First-principles data

When AgCd2GaS4 (space group Pmn21) (-2.4% uniaxial strain along [001]) is calculated with PET-OMAD-S+D3(BJ) (machine-learned potential), the elastic strain energy is 3.004 meV atom⁻¹ and the uniaxial stress (tension positive) is -1.771 GPa. We ran hybrid DFT (HSE06) on Ga5NPAs3 (space group Cm) (under 8 GPa pressure) and found that its unit-cell parameter a is 12.35 Å, its length of lattice vector b is 3.729 Å, its c is 9.122 Å, its volumetric mass density is 5.663 g/cm^3, its average distance from each atom to its closest neighbor is 2.184 Å and its minimum first-shell coordination distance d_min of N is 1.935 Å. When ordered GaSb0.5As0.5 (space group P-6m2) is calculated with DFT-LDA, the electronic DOS in a window of about ±0.4 eV centered on the Fermi energy is 0.437 states/eV per atom. We ran vdW-DF-C09 on Ba2GaO3Br (space group P4/nmm) (under 9 GPa pressure) and found that its calculated smallest valence-to-conduction band gap at the same k-point is 2.313 eV. When lithium aluminum selenide (space group I4/mcm) is calculated with PET-MAD-S 1.6 (machine-learned potential) (remark: without LO-TO splitting), the top zone-centre optical mode is 421 cm^-1. When MgMoN2 (space group P-6m2) is calculated with DFT (r2SCAN), the calculated band-gap energy is 0.00 eV. When Pb4MgSeTe4 (space group I4/mmm) is calculated with DFT (PBEsol), the polycrystalline shear modulus in the Voigt-Reuss-Hill approximation is 25.81 GPa, the E_Hill is 64.79 GPa, the c11 is 76.69 GPa, the c12 is 46.39 GPa and the c13 is 7.65 GPa. We ran DFT (PBEsol) on Pt4Rh2NiAl7 (space group C2/m) and found that its electronic DOS in a window of about ±0.4 eV centered on the Fermi energy is 0.411 states/eV per atom. When NbTaInC (space group P-3m1) is calculated with hybrid DFT (HSE06), the calculated band-gap energy is 0.00 eV. We ran DFT (PBEsol) on Mo2Al3 (space group I4/mmm) ((001) in-plane biaxial strain of +2.4%) and found that its electronic DOS in a window of about ±0.2 eV centered on the Fermi energy is 0.515 states/eV per atom, its elastic strain energy is 12.08 meV atom⁻¹ and its average in-plane stress (tensile positive) is 5.149 GPa. When Mn6BSi2 (space group P-62m) (no spin) is calculated with DFT (r2SCAN), the electronic DOS in a window of about ±0.2 eV centered on the Fermi energy is 1.608 states/eV per atom and the E − EFM (FM-initialized reference) is 576.8 meV per Mn atom. When N-niobia ((001) in-plane biaxial strain of -1.2%) is calculated with hybrid DFT (HSE06), the mean atomic volume is 13.7 Å^3/atom. In experiments on unstrained Nb2O5 (C2/c), the volume is 11.91 Å³/atom (diffraction). When CoPt3 (space group C2/m) (parallel spin configuration) is calculated with DFT (PBEsol), the electronic DOS in a window of about ±0.4 eV centered on the Fermi energy is 1.228 states/eV per atom, the spin polarisation of the electronic states near the Fermi level is -32.51 % and the maximum local spin moment is 1.975 μB. Experimentally, CoPt3 (Cu3Au type, Pm-3m) has an ordered moment of 1.64 μB (for Co, atomically ordered). When Cd3Y4Fe2 (space group P2/m) (FM state) is calculated with hybrid DFT (HSE06), the calculated band-gap energy is 0.00 eV. When AgAuZnSiS4 (space group I-4) is calculated with DFT (PBEsol) (remark: doubtful), the reciprocal of the direction-averaged inverse hole effective mass is 0.351 m_0. We ran rVV10 on NbPt4Se8Te2 (space group P3m1) (under 0.5 GPa pressure) and found that its electronic DOS in a window of about ±0.4 eV centered on the Fermi energy is 0.393 states/eV per atom. When SnSi5 (space group R32) is calculated with GLLB-SC, the calculated smallest valence-to-conduction band gap at the same k-point is 1.115 eV. We ran DFT (r2SCAN) on ordered Lu2In0.5Ga0.5N (space group P-6m2) (fixed Y4InGaN2 cell) and found that its c33 is 132.8 GPa, its c44 is 54.33 GPa, its Hill-averaged Poisson ratio is 0.194, its longitudinal sound velocity vl (polycrystalline) is 3.872 km s⁻¹, its transverse sound velocity vt of the polycrystalline aggregate is 2.386 km s⁻¹ and its ΘD (elastic) is 286.4 K. When Na2TlScCl6 (space group P4/mmm) is calculated with PET-OMAD-S (machine-learned potential), the mean atomic volume is 31.3 Å^3/atom. When Sc5Ge3 (space group P63/mcm) (-1.5% biaxial strain in the (0001) plane) is calculated with hybrid DFT (HSE06), the calculated band-gap energy is 0.00 eV. When La2CuN3 (space group Immm) is calculated with DFT (PBEsol), the transverse sound velocity vt of the polycrystalline aggregate is 3.159 km s⁻¹ and the ΘD (elastic) is 429.1 K. When calcium acetylide (space group I4/mmm) is calculated with optB88-vdW, the me* is 0.45 m_0. We ran DFT (PBEsol) on SrMgLa2O5 (space group Immm) and found that its me* is 0.99 m_0. When Hf3Se5Te (space group R3) is calculated with r2SCAN+D3(BJ), the mean atomic volume is 26.3 Å^3/atom. We ran HSE06+D3 on C14H12N2O4 (space group P-1) ((001) in-plane biaxial strain of -0.8%) and found that its calculated smallest valence-to-conduction band gap at the same k-point is 4.196 eV, its elastic strain energy is 0.112 meV atom⁻¹ and its average in-plane stress (tensile positive) is -0.097 GPa. We ran DFT-LDA on Ni2BiSbAs2 (space group P21) and found that its calculated band-gap energy is 0.00 eV. When Sn3Ge2Si7 (space group P3m1) is calculated with DFT (PBEsol), the formation enthalpy is 0.12 eV/atom. We ran MACE-MPA-0 (machine-learned potential) on LiCu2TaSeS3 (space group Imm2) and found that its transverse sound velocity vt of the polycrystalline aggregate is 1.790 km s⁻¹ and its ΘD (elastic) is 204.3 K. We ran DFT-LDA on cupric chloride (space group P21/c) and found that its magnetic moment per atom is 0.32 μ_B/atom. We ran GW (G0W0@HSE06) on Li2HgGeS2Se2 (space group Fmm2) and found that its calculated band-gap energy is 2.73 eV. We ran rev-vdW-DF2 on ordered GeS0.25Se0.75 (space group Pm) (uniaxial strain ∥ [010]: +1%) and found that its reciprocal of the direction-averaged inverse hole effective mass is 0.513 m_0, its elastic strain energy is 0.336 meV atom⁻¹ and its uniaxial stress (tension positive) is 0.498 GPa. We ran DFT (PBEsol) on Pb3Y2MoO9 (space group P-3m1) and found that its mean atomic volume is 14.8 Å^3/atom.